Volume, by material and method

KNi2In9 (P6/mmm). Calculations give 23.48 Å³/atom with GGA-PBEsol, 22.71 Å³/atom with DFT-LDA, 25.05 Å³/atom with GGA-PBE, 23.48 Å³/atom with r²SCAN+rVV10 and 23.93 Å³/atom with r²SCAN. In the lab it is 23.64 Å³/atom (293 K, diffraction).

Na3InBi2 (P21/c). Calculations give 29.66 Å³/atom with r²SCAN+rVV10. Experiment gives 30.25 Å³/atom (diffraction).

Rb4B9S9 (P-1). Calculations give 22.62 Å³/atom with r²SCAN. In the lab it is 22.12 Å³/atom (diffraction).

C5H7N3OS (P-1). Calculations give 9.57 Å³/atom with r²SCAN+rVV10. Measurements give 10.35 Å³/atom (293 K, diffraction).

SrSi6N8 (Imm2). Calculations give 11.77 Å³/atom with GGA-PBEsol, 12.03 Å³/atom with MACE-MPA-0 (machine-learned potential), 11.74 Å³/atom with r²SCAN, 12.01 Å³/atom with GGA-PBE and 11.71 Å³/atom with HSE. Experiment gives 11.64 Å³/atom (diffraction).

OI-TiO2 (Pbca). Calculations give 9.24 Å³/atom with r²SCAN. In the lab it is 10.72 Å³/atom (diffraction).

B2 SmRh. Calculations give 19.95 Å³/atom with GGA-PBEsol, 21.46 Å³/atom with PET-OMat-S (machine-learned potential), 21.45 Å³/atom with GGA-PBE, 21.8 Å³/atom with HSE and 21.07 Å³/atom with r²SCAN. Measurements give 20.78 Å³/atom (diffraction).

CrB-type ScGa. Calculations give 18.69 Å³/atom with DFT-LDA, 19.54 Å³/atom with revTPSS, 19.91 Å³/atom with r²SCAN, 19.38 Å³/atom with GGA-PBEsol and 20.11 Å³/atom with HSE. Experiment gives 19.98 Å³/atom (diffraction).

Cs2K4Fe2O5 (C2/m). Calculations give 21.21 Å³/atom with r²SCAN+U, 21.06 Å³/atom with r²SCAN and 21.91 Å³/atom with GGA-PBE. Measurements give 21.66 Å³/atom (diffraction).

C20H10F8O4 (P-1). Calculations give 10.28 Å³/atom with SevenNet-l3i5+D3(BJ) (machine-learned potential), 10.43 Å³/atom with rVV10, 9.646 Å³/atom with DFT-LDA and 10.14 Å³/atom with r²SCAN+rVV10. Measurements give 11.25 Å³/atom (203 K, diffraction).

Sc7BCl12 (R-3). Calculations give 22.68 Å³/atom with GGA-PBE. Measurements give 21.75 Å³/atom (diffraction).

Li2PdAl (F-43m). Calculations give 14.08 Å³/atom with rev-vdW-DF2, 13.73 Å³/atom with PET-OMAD-S (machine-learned potential), 13.74 Å³/atom with GGA-PBEsol, 13.95 Å³/atom with r²SCAN and 14.21 Å³/atom with GGA-PBE. Measurements give 13.72 Å³/atom (diffraction).

K2ReF6 (P-3m1). Calculations give 15.31 Å³/atom with SevenNet-0+D3(BJ) (machine-learned potential), 14.93 Å³/atom with GGA-PBEsol, 16.25 Å³/atom with GGA-PBE, 14.9 Å³/atom with r²SCAN and 14.42 Å³/atom with r²SCAN+rVV10. Measurements give 15.34 Å³/atom (diffraction).

CsCdBr3 (Pm-3m). Calculations give 35.37 Å³/atom with GGA-PBE. Experiment gives 30.28 Å³/atom (diffraction).

C8H7CoN3OS2 (P-1). Calculations give 11.77 Å³/atom with r²SCAN+rVV10. Measurements give 12.69 Å³/atom (298 K, diffraction).

C4H4Br2CuN8O6 (P21/c). Calculations give 11.45 Å³/atom with r²SCAN+rVV10. In the lab it is 11.94 Å³/atom (298 K, diffraction).